First-principles data

When rutile VO2 (P42/mnm) is calculated with PBEsol (remark: doubtful), the max. atomic spin moment ms is 0.794 μ_B. When TiNiO3 (R-3) is measured, the ordered moment is 2.25 μB (powder, for Ni, neutron diffraction). We ran PBE on ilmenite TiNiO3 (R-3) and found that its max. atomic spin moment ms is 1.534 μ_B. We ran PBE+U on Eu2PtNi4B3 (P4/mbm) and found that its max. atomic spin moment ms is 6.680 μ_B. We ran PBE+U on F₅FeNa₂Rb (P4/mbm) and found that its max. atomic spin moment ms is 3.760 μ_B. When IKMgNiO₆ (P312) (+3.6% (0001) biaxial strain, out-of-plane dimension fixed) is calculated with PBEsol, the max. atomic spin moment ms is 1.523 μ_B, the strain-induced change in total energy is 27.60 meV/atom and the avg. in-plane stress (+ = tension) is 7.893 GPa. Experiment gives unstrained Cr2S3 (β, R-3) an ordered moment of 1.72 μB (for Cr, 4.2 K, Cr I site). When Cr₂S₃ (R3̄) (+2.4% [0001] uniaxial strain, lateral dimensions fixed) is calculated with LDA, the max. atomic spin moment ms is 2.084 μ_B, the strain-induced change in total energy is 3.245 meV/atom and the uniaxial stress σ (positive in tension) is 2.873 GPa. Experimentally, unstrained MnO3Sr (cubic, Pm-3m) has an ordered moment of 2.6 μB (for Mn, 77 K). When MnO₃Sr (I4/mcm) (keeping the CaMnO₃ lattice) is calculated with RPBE, the max. atomic spin moment ms is 2.383 μ_B. We ran PBEsol on NbO₄V (I4̄m2) (5 GPa) (remark: doubtful) and found that its max. atomic spin moment ms is 1.262 μ_B.